Calculated properties

| Crystal | Symmetry | Case | observed | Method | Remark | Result |
|---|---|---|---|---|---|---|
| zinc-blende gallium monophosphide | - | - | highest zone-centre phonon = 364.2 cm⁻¹ (far-infrared ellipsometry) | DFT (PBEsol) | without LO-TO splitting | highest zone-center phonon frequency 365 cm-1 |
| W2VSi6 | C2/m | - | - | DFT-LDA | - | calculated band gap 0.00 eV |
| Y₁₀Ge₃Si₃ | P-62m | -0.75% uniaxial strain parallel to [0001] | - | DFT (PBE) | doubtful: the average over energy may be far from the value at the Fermi level itself, and can even change the other way | density of states within about 0.4 eV of the Fermi level 0.650 states/eV per atom |
| Ga₄Sb₃P | P-43m | at the lattice parameters of In₄Sb₃P | - | PET-OMAD-S (machine-learned potential) | without LO-TO splitting | highest zone-center phonon frequency 223 cm-1 |
| HfSTe | - | 2D sheet, in-plane ε_xx = ε_yy = +1.2% | - | DFT (PBE) | - | density of states within about 0.2 eV of the Fermi level 0.183 states/eV per atom; energy relative to the unstrained cell 2.249 meV/atom; mean in-plane stress, positive in tension 0.855 N/m |
| ZrSc₂BaO₆ | P4/mmm | at the lattice parameters of BaAl₂ZrO₆ | - | DFT (PBEsol) | doubtful | hole mass (harmonic mean over directions) 0.884 m_e |
| TaW5Mo2 | Pm | -1% biaxial strain in the (010) plane | - | DFT (PBEsol) | - | longest distance from W to its first shell of neighbours 2.759 Å; strain normal to the (010) plane 0.921 % |
| Pb₂SSe | R-3m | - | - | MACE-MPA-0 (machine-learned potential) | - | volume 28.7 Å³/atom |